Tb6OsO12 [R-3] | hybrid DFT (HSE06) (remark: 4f levels left out) | calculated band gap: 1.38 eV
Pb3ZrO5 [Pca2_1] | r2SCAN+rVV10 | density: 8.33 g/cm³ | energy above competing phases: 41 meV/atom | cohesive energy: 5.36 eV/atom
Li3MnAl3O7 [Cm] | r2SCAN+U | formation energy: -2.83 eV per atom
Mn2CoB4 [Pmmm] | DFT (r2SCAN) | bulk modulus: 221 GPa
MgBeH4 [Pnma] | DFT (r2SCAN) | magnetic moment: 0.00 μB per atom
Mg4Mn3Ga3 [Pmma] | DFT (r2SCAN) | largest atomic moment: 3.56 μB | magnetisation: 0.00 T | size of the spin polarisation at Fermi level: 0.00 % | lead of parallel spins over the best other order: -47 meV per magnetic atom
BaYO(BO3) [P21/c] | hybrid DFT (HSE06) | calculated band gap: 6.22 eV
Nb2N3 [Immm] | DFT (r2SCAN) | bulk modulus: 263 GPa; vs measured: Nb2N3 (Pnma): bulk modulus 300 GPa (compression in a diamond anvil cell)
VMo(211) [Pm-3m] | DFT-PBEsol | work function: 4.09 eV
CuZn2O3 [Pm] | DFT (r2SCAN) | calculated least direct gap: 0.17 eV
VO2 [P4/nmm] | r2SCAN+U | bulk modulus: 75 GPa; vs measured: VO2 (monoclinic M1, P21/c): bulk modulus 194 GPa (single crystal, 300 K, single-crystal XRD equation of state)
rutile NiO2, double counting: following, bands: r2scan, kelvin: 600 | r2SCAN+DMFT at 600 K | magnetic ions' share of the states at the poorer edge of the gap by DMFT, taken as 0 if there is no gap or a wide band sets it: 0.00 %
MnCo2Al4 [R-3m] | DFT (r2SCAN) | density: 5.05 g/cm³ | energy above competing phases: 22 meV/atom | cohesive energy: 4.27 eV/atom | states at Fermi level: 0.33 per eV per atom
SiTeO5 [Fddd] | r2SCAN+rVV10 | volume: 17.1 Å³ per atom
ScGaHfO5 [Pnnm] | DFT (r2SCAN) | magnetic moment: 0.00 μB per atom
ordered ZnSe0.875S0.125 [C2] | hybrid DFT (HSE06) | volume: 22.7 Å³ per atom